orthorhombic SrCuO2: theory against experiment

Band gap. Calculations give 0.00 eV with vdW-DF-cx, 0.00 eV with PBEsol+SOC, 0.00 eV with r²SCAN+D3(BJ), 4.42 eV with G0W0 from HSE06, 0.00 eV with rMS-RPBEl, 0.00 eV with rev-vdW-DF2, 0.00 eV with DFT (PBEsol), 0.00 eV with DFT-LDA, 0.00 eV with PBE+D3(BJ), 1.07 eV with r2SCAN meta-GGA, 0.00 eV with DFT (PBE), 0.00 eV with SCAN+rVV10, 0.00 eV with HSE06 hybrid DFT and 0.00 eV with HISS. Measurements give 1.42 eV (optical gap, roughly, for light polarised along the Cu–O chains, at 300 K, by optical absorption and photoreflectance, on a single crystal).

Density. Calculations give 5.155 g/cm³ with DFT (PBE), 5.33 g/cm³ with r²SCAN+U, 5.37 g/cm³ with r²SCANh, 5.4 g/cm³ with r²SCAN+U+rVV10, 5.41 g/cm³ with r²SCAN+rVV10, 5.395 g/cm³ with DFT (PBEsol), 5.34 g/cm³ with r2SCAN meta-GGA, 5.39 g/cm³ with vdW-DF-cx and 5.3 g/cm³ with rev-vdW-DF2. Experiment gives 5.32 g/cm³ (single crystal, X-ray density).

Highest zone-center phonon (calculated without LO-TO splitting). Calculations give 577.4 cm⁻¹ with DFT (PBEsol), 584.8 cm⁻¹ with HSE06 hybrid DFT, 573 cm⁻¹ with r²SCAN+U, 565 cm⁻¹ with PBEsol+U, 571 cm⁻¹ with PET-MAD-S 1.6 (machine-learned potential), 577.9 cm⁻¹ with r2SCAN meta-GGA, 554 cm⁻¹ with PET-OMat-S (machine-learned potential) and 569.5 cm⁻¹ with PET-OMAD-S (machine-learned potential). Experiment gives 580 cm⁻¹ (single crystal, polarized far-infrared reflectivity fit).